Benchmark for HfCo3B2 (R-3m)

Lattice constant a
- calculated, PBE: 8.35 Å
- measured: 8.382 Å (polycrystal, powder XRD)

Lattice constant c
- calculated, PBE: 9.04 Å
- measured: 9.114 Å (polycrystal, powder XRD)